First-principles data

Formula; Symmetry; System; expt.; Functional; Remark; Result
copper(I) bromide; -; freestanding sheet, cell parameters taken from CuI; -; HSE; -; calculated bandgap 3.2 eV
TiSnS2Se2; P2/m; -; -; PBE+D3(BJ); -; mean atomic volume 22 A^3/atom
Al4PAsSb2; Pm, monoclinic; -; -; MS2; -; calculated bandgap 1.0 eV
ZrHfSi2O8; I-4, tetragonal; -; -; GGA-PBEsol; -; calculated bandgap 4.2 eV
PdNa2H4; I4/mmm, tetragonal; -; -; GGA-PBEsol; -; E_form -0.3 eV per atom
silver bismuth selenide; P4/mmm, tetragonal; -; -; GGA-PBE; doubtful; mean carrier speed at the Fermi energy 3.863 10⁵ m/s
MoWSe2Te2; P-6m2, hexagonal; -; -; B3PW91; -; calculated minimum direct energy gap 1.151 eV
Ge3HfO8; Immm, orthorhombic; -0.75% [010] uniaxial strain; -; PET-MAD-S 1.6 (machine-learned potential); -; "elastic strain energy 0.631 meV per atom; axial stress under uniaxial loading (tensile positive) -2.751 GPa"
TaSbO5; I4mm, tetragonal; -; -; GGA-PBE; -; mean atomic volume 19 A^3/atom
SnSe; -; sheet, +1% biaxial strain in its plane; -; HSE03; doubtful: the k-points may have missed a band edge, or a crossing of bands; calculated minimum direct energy gap 1.165 eV
Pb3Ca; Pm-3m, cubic; -; -; GGA-PBEsol; without LO-TO splitting; maximum zone-center phonon frequency (no LO-TO splitting) 154 cm⁻¹
SnGeS2; Pmn2_1, orthorhombic; strained +4.5% in shear between [001] and [010]; -; DFT-LDA; -; direction-averaged hole mass m_h (harmonic mean) 0.333 m₀
Sb; Fm-3m; -; volume 24.49 Å³/atom (diffraction); r²SCAN; -; mean atomic volume 27 A^3/atom
Al2GaIn2Sb5; Cm, monoclinic; -4.5% biaxial strain in (001), no Poisson relaxation; -; GGA-PBEsol; -; calculated minimum direct energy gap 0.842 eV
V3HfSi4; Pmm2, orthorhombic; -; -; WC; -; density of states within about 0.2 eV of the Fermi energy 0.616 states/eV per atom
GaIn3N4; Pm, monoclinic; -1% biaxial strain parallel to (010); -; PET-MAD-S 1.6+D3(BJ) (machine-learned potential); -; "elastic strain energy 2.412 meV per atom; half-trace of the in-plane stress tensor (compression negative) -2.654 GPa"